Formula & Space group & Case & Theory & Result & measured \\
\hline
NaAg2YCl6 & R-3 & - & r²SCANh+SOC & calculated energy band gap 4.58 eV & - \\
Au1 Ti1 Zr1 & I4mm & - & MS-B86bl & calculated energy band gap 0.00 eV & - \\
N (nitrogen) & C2/c & -2% uniaxial strain parallel to [001] & rev-vdW-DF2 & unit-cell parameter a 6.218 Å; b 4.147 Å; c 6.846 Å; density ρ 1.106 g/cm^3; mean nearest-neighbour (NN) spacing 1.108 Å; shortest N–neighbor distance in the first coordination shell 1.108 Å & unstrained N2 (solid): density 1026 kg/m³, or 1.026 g/cm³ (21 K) \\
Ag1 Zn2 Zr3 & P4/mmm & - & r2SCAN & atomic volume 18.9 Å³/atom & - \\
CrVO4-type gallium phosphate & - & - & PBEsol & formation energy -2.15 eV per atom & GaPO4 (trigonal, P3121): formation enthalpy -1413 kJ/mol \\
wurtzite zinc selenide & - & external pressure of 1 GPa & PET-OMAD-S (machine-learned potential) & G_Hill 28.60 GPa; VRH Young's modulus 75.32 GPa; elastic constant C11 109.4 GPa; elastic constant C12 53.74 GPa; elastic constant C13 40.81 GPa; elastic constant C33 127.0 GPa & ZnSe (F-43m) at ambient pressure: shear modulus 29.1 GPa; ZnSe (cubic, F-43m) at ambient pressure: Young's modulus 67.2 GPa \\
C1 La2 & P-3m1 & - & PBEsol & (ρλ)_ab 19.29 10⁻¹⁶ Ω m²; ρ × λ parallel to the c axis 26.00 10⁻¹⁶ Ω m² & - \\
Au2 In1 & I4/mmm & - & r2SCAN & elastic constant C13 96.55 GPa; elastic constant C33 238.9 GPa; elastic constant C44 16.61 GPa; ν (Hill average) 0.438; vL (polycrystal) 2.845 km s⁻¹; vt (polycrystal) 0.944 km s⁻¹ & - \\
Al1 C1 N1 Si1 & P3m1 & biaxially strained by +1.2% in the (0001) plane & r2SCAN & static dielectric constant 9.6 & - \\
Co1 Pt3 & C2/m & - & PBEsol & formation energy -0.03 eV per atom & - \\
Pd3 Ti2 & C2/m & - & r2SCAN & formation energy -0.59 eV per atom & - \\
Nb1 P2 Sc1 V2 & I4mm & - & PBEsol+DMFT & maximum PM-phase persistent d-shell moment 0.137 μ_B; max. instantaneous d moment 1.788 μ_B; quasiparticle mass enhancement 1.159 & - \\
GaAl2P3 & P3m1 & +2% uniaxial strain along [0001] & LDA & strain energy 3.800 meV per atom; σ_uniaxial (tensile > 0) 3.057 GPa & - \\
PtN2 (platinum pernitride) & Pa-3 & biaxially strained by +2.4% in the (001) plane & PBEsol & lowest ω_opt(Γ) (< 0 if imaginary) 168.2 cm⁻¹ & - \\
MgMoO4 & Cmcm & - & SCAN & atomic volume 12.8 Å³/atom & MgMoO4 (C2/m): volume 13.23 Å³/atom (293 K, diffraction) \\
H6 Li1 Na2 Rh1 & P-3m1 & biaxially strained by +1.6% in the (0001) plane & PET-MAD-S 1.6 (machine-learned potential) & atomic volume 11.8 Å³/atom & - \\